Computed values

Crystal, Space group, System, Method, Result
Ti3IrO, Cmcm, -, DFT (r2SCAN), elongation of the equilibrium crystal habit 1.1; equilibrium morphology flatness 1.03; Wulff area fraction of the main facet family 24 %; mean surface energy of the equilibrium morphology 2.092 J m⁻²; formation energy at a particle size of 5 nm -1.379 eV per atom; equilibrium morphology sphericity 0.95
magnesium cadmium selenide (Mg₂Cd₃Se₅), "I-4m2, no. 119", Ge-for-Se substitution (GeSe), "r2SCAN+rVV10, against HSE06's band edges", "defect donor level below the conduction band edge 1.44 eV; ionization energy of the deepest defect level, measured from the nearer band edge 0.82 eV"
Ga₁₆BiAs₁₁P₄, "I-42m, no. 121", -, r2SCANh, formation enthalpy -0.45 eV per atom
AgIn₃P₂Te₂, "P-4m2, no. 115", interstitial F (Fᵢ), r2SCAN+rVV10, volume change on inserting one F atom -0.1 Å³; change in total magnetic moment of the cell on adding one F atom 0.00 Bohr magnetons
(111)-oriented Ba₂Mn₂As₂O surface, "C2/m, no. 12", -, DFT (r2SCAN), surface energy 0.61 J m⁻²
HgZn3Te4, I-42m, (102) surface, the study of adsorption in HSE06 (starting from r2SCAN+rVV10's structures), oxygen adsorption energy calculated with the HSE06 hybrid functional 2.00 eV; sulfur adsorption energy calculated with the HSE06 hybrid functional 0.72 eV; ΔΔE_ads(O − S) from HSE06 hybrid DFT 1.275 eV
calcium magnesium phosphide (CaMg₂P₂), "P-3m1, no. 164", -, hybrid DFT (HSE06), calculated band gap 2.08 eV
Lu₂Mn₂Si₂C, "C2/m, no. 12", -, DFT (r2SCAN), mass density 8.10 g/cm3; energy relative to the most stable decomposition products -35 meV per atom; crystal binding energy relative to isolated atoms 5.22 eV per atom; total density of states (TDOS) at E_F 0.43 per eV per atom
Ge8Se7S, P-1, (-112) surface, r2SCAN+D4, surface energy 0.31 J m⁻²
palladium bismuth sulfide (Pd₃Bi₂S₂), "C2/m, no. 12", -, r2SCAN+rVV10, modulus of rigidity 16 GPa; Young's modulus of elasticity 44 GPa
calcium lanthanum phosphide (Ca₃LaP₃), "P2₁3, no. 198", -, DFT (r2SCAN), formation enthalpy -1.48 eV per atom
cesium strontium hydride (Cs₃Sr₂H₇), "I4/mmm, no. 139", -, "PBEsol ΔSCF, scaled to measurement", estimated lowest 4f→5d absorption energy of Ce³⁺ 2.55 eV